First-principles data

La2Ni3ZnSb4 (P-4m2, No. 115)
functional: DFT (PBEsol)
electronic density of states near the Fermi level (within about 0.2 eV): 0.400 states/eV per atom

ordered Sr0.2Ca0.8Ag (P4/mmm, No. 123), -0.5% biaxial strain in the (001) plane
functional: r2SCAN meta-GGA
electronic density of states near the Fermi level (within about 0.2 eV): 0.682 states/eV per atom
strain energy: 0.322 meV per atom
avg. in-plane stress (+ = tension): -0.386 GPa

FeB2 (Pmmn)
functional: optPBE-vdW
electronic density of states near the Fermi level (within about 0.2 eV): 0.315 states/eV per atom

Pt3Ag5 (Cmmm, No. 65), +2.25% shear strain between [100] and [010]
functional: DFT-LDA
electronic density of states near the Fermi level (within about 0.2 eV): 0.479 states/eV per atom

Fe3Ga (Pm-3n, No. 223)
functional: PBEsol+SOC
electronic density of states near the Fermi level (within about 0.2 eV): 0.591 states/eV per atom
maximum local spin moment: 2.289 Bohr magnetons
largest magnitude of the atomic orbital moment μ_L: 0.066 Bohr magnetons
measured: Fe3Ga (Fm-3m): ordered moment 1.7 μB (for Fe)

Ti4VIn3 (I4/mmm, No. 139), +2% uniaxial strain along [100]
functional: r2SCAN meta-GGA
electronic density of states near the Fermi level (within about 0.2 eV): 0.567 states/eV per atom
strain energy: 2.191 meV per atom
uniaxial normal stress (compression negative): 2.011 GPa

CaIrIn2 (Cmcm, No. 63)
functional: DFT (PBEsol)
electronic density of states near the Fermi level (within about 0.2 eV): 0.463 states/eV per atom

CaCuFeGe2 (I-4m2), +2.4% biaxial strain in the (001) plane, other dimensions held
functional: optB88-vdW
remark: not the ground state
electronic density of states near the Fermi level (within about 0.2 eV): 0.692 states/eV per atom
spin polarization ratio near the Fermi energy: -30.09 %
maximum local spin moment: 2.051 Bohr magnetons